Computed values

compound	symmetry	case	experiment	functional	remark	highest-frequency Γ mode without LO–TO splitting [cm^-1]
SrGeV₂O₈	P3̄	-	-	GGA-PBEsol	without LO-TO splitting	975
Mg₂Cd₂HgSe₅	Imm2	-	-	MACE-MPA-0 (machine-learned potential)	without LO-TO splitting	270
SiO₂	P6₃22	sheared by +1.12% between the [112̄0] and [11̄00] axes	unstrained SiO2 (rutile (stishovite), P42/mnm): highest zone-centre phonon = 967 cm⁻¹ (Raman scattering)	GGA-PBEsol	without LO-TO splitting	1242
HfNb₅Pd₂	Immm	under biaxial strain of -1% in the (100) plane	-	r²SCAN	without LO-TO splitting	230
MgCd2ZnTe4	R3m	-	-	HSE	without LO-TO splitting	268
Rb₂KTeH	P4/mmm	under uniaxial strain of +3% in the [100] direction, other dimensions fixed	-	r²SCAN	without LO-TO splitting	708
ZrZnCuIn	F4̄3m	-	-	GGA-PBEsol	without LO-TO splitting	189
tetragonal KNbO₃	-	under uniaxial strain of +2% in the [001] direction, other dimensions fixed	unstrained KNbO3 (orthorhombic perovskite, Amm2): highest zone-centre phonon = 600 cm⁻¹ (ceramic, 300 K, Raman)	GGA-PBEsol	without LO-TO splitting	617
LaY₂Cu	P4mm	-	-	GGA-PBEsol	without LO-TO splitting	133
Na4CsI5	Immm	-	-	r²SCAN	without LO-TO splitting	158
MgCdSn₂P₂As₂	P1	uniaxially strained by +1.5% along [100]	-	PET-OMat-S (machine-learned potential)	without LO-TO splitting	334
Pd3MgO6	Cmmm	-	-	PET-OMat-S (machine-learned potential)	without LO-TO splitting	698
CaO	P6₃/mmc	under biaxial strain of -0.75% in the (0001) plane	unstrained CaO (Fm-3m): highest zone-centre phonon = 295 cm⁻¹ (infrared dielectric response)	r2SCAN+D4	without LO-TO splitting	545
Pb₃SnO	Pm3̄m	-	-	DFT-LDA	without LO-TO splitting	111
SnGe4Se2Te3	Cm	-	-	r²SCAN	without LO-TO splitting	193
NiAuAg2	R3m	-	-	MACE-MPA-0 (machine-learned potential)	without LO-TO splitting	194
Mg₂ZnS₃	Cc	-	-	r²SCAN	without LO-TO splitting	356
LaSc2Ni	P4/mmm	-	-	HSE	without LO-TO splitting	242
Ba₂HfO₄	I4/mmm	-	-	r²SCAN	without LO-TO splitting	544
NaAuF₆	R3̄m	at 1.5 GPa	-	HSE	doubtful: two programs disagree under PBEsol; without LO-TO splitting	645
Ge₆SiC	R3m	-	-	GGA-PBEsol	without LO-TO splitting	728
CdPbAs₂	P4̄m2	-	-	GGA-PBEsol	without LO-TO splitting	198
La₂YO₃	P3̄m1	under biaxial strain of +2.4% in the (0001) plane	-	GGA-PBEsol	without LO-TO splitting	363
SrPdAg₄	F4̄3m	-	-	MACE-MPA-0 (machine-learned potential)	without LO-TO splitting	196
CN₆O	Pnma	-	-	HSE06+D3(BJ)	without LO-TO splitting	2355
Cr₇Ir	I4/mmm	-	-	r²SCAN	doubtful; without LO-TO splitting	301
2H-MoTe₂	-	-	highest zone-centre phonon = 290 cm⁻¹ (micro-Raman)	rVV10	without LO-TO splitting	273
V₄SnN₂O	P6̄m2	-	-	PET-OMat-S (machine-learned potential)	without LO-TO splitting	550
gamma-Mg₂GeO₄	-	uniaxially strained by +1.2% along [001]	unstrained Mg2GeO4 (Fd-3m): highest zone-centre phonon = 777 cm⁻¹ (powder, Raman)	r²SCAN	without LO-TO splitting	764
zircon-type HfSiO₄	-	under biaxial strain of -2% in the (110) plane	unstrained HfSiO4 (I41/amd): highest zone-centre phonon = 1018 cm⁻¹ (Raman spectroscopy)	GGA-PBEsol	without LO-TO splitting	1036
AlScIn2N4	Cmmm	-	-	r²SCAN	without LO-TO splitting	670
Ta₃NbAs₄S₄	Pm	-	-	GGA-PBEsol	without LO-TO splitting	366